Simulation summary

## TaMnFeSn (space group F-43m)
hybrid DFT (HSE06) results
energy of formation: 0.45 eV/atom

## monoclinic ZnCdHgAsI3 (space group No. 6)
PET-OMAD-S (machine-learned potential) results
volume: 35.0 Å³/atom

## cubic ScAlRh2 (space group No. 225)
rev-vdW-DF2 results
lowest optical phonon at the zone centre (negative if imaginary): 188.1 cm⁻¹

## monoclinic Ag2ScGaSe2Te2 (space group No. 5)
DFT (r2SCAN) results
volume: 29.1 Å³/atom

## orthorhombic SnO (space group No. 31), +2.25% shear strain between [100] and [010]
DFT-LDA results
lowest optical phonon at the zone centre (negative if imaginary): 100.0 cm⁻¹

## AlB2-type ScB2 (space group P6/mmm)
vdW-DF2 results
density of states within about 0.4 eV of the Fermi level: 0.309 states/eV per atom
Drude plasma energy (mean over directions): 5.211 eV
Drude plasma energy (in the basal plane): 5.295 eV
Drude plasma energy (along c): 5.038 eV
resistivity times mean free path, ρλ (mean over directions): 10.74 10⁻¹⁶ Ω m²
resistivity times mean free path, ρλ (in the basal plane): 10.17 10⁻¹⁶ Ω m²

## rhombohedral MoRu4Co (space group No. 146), +1.6% biaxial strain in the (0001) plane
vdW-DF2 results
calculated band gap: 0.00 eV

## Cd2MgSeTe2 (space group P3m1)
DFT (PBEsol) results
volume: 31.7 Å³/atom

## B2 AuMg (space group Pm-3m), +2.25% biaxial strain in the (001) plane
r2SCAN+SOC results
volume: 17.5 Å³/atom
expt.: unstrained AuMg (Pm-3m): volume 17.31 Å³/atom (diffraction)

## orthorhombic ZnGeN2, +1.5% biaxial strain in the (001) plane
DFT (r2SCAN) results
lowest optical phonon at the zone centre (negative if imaginary): 130.3 cm⁻¹
mean electronic relative permittivity: 5.597
long-wavelength refractive index (mean over directions): 2.366
expt.: ZnGeN2 (Pna21): refractive index 2.34 (film, at 632.8 nm, in the basal plane, TM guided mode, assumed to be n_y)

## orthorhombic TiAg (space group No. 51), +2.4% biaxial strain in the (010) plane, other dimensions held
hybrid DFT (HSE06) results
remark: doubtful
energy relative to the unstrained cell: 15.38 meV/atom

## rhombohedral MgY2HfO6 (space group No. 148), on the lattice of MgLa2HfO6
LAK results
calculated band gap: 4.91 eV

## orthorhombic ordered Cs0.2Rb0.8Cl (space group No. 71)
DD-RSH-CAM+SOC results
calculated smallest direct gap: 8.707 eV

## orthorhombic AsOF (space group No. 33), +3% uniaxial strain along [001], other dimensions held
r2SCAN+D3(BJ) results
energy relative to the unstrained cell: 1.173 meV/atom
uniaxial stress, positive in tension: 0.734 GPa

## tetragonal ordered TiPtPdIn0.5Al0.5 (space group No. 115)
DFT (PBEsol) results
lowest optical phonon at the zone centre (negative if imaginary): 48.98 cm⁻¹

## orthorhombic Ba2Cd2Au4ZnAg (space group No. 21)
DFT (PBEsol) results
mean distance from Zn to its 8 nearest neighbours: 2.894 Å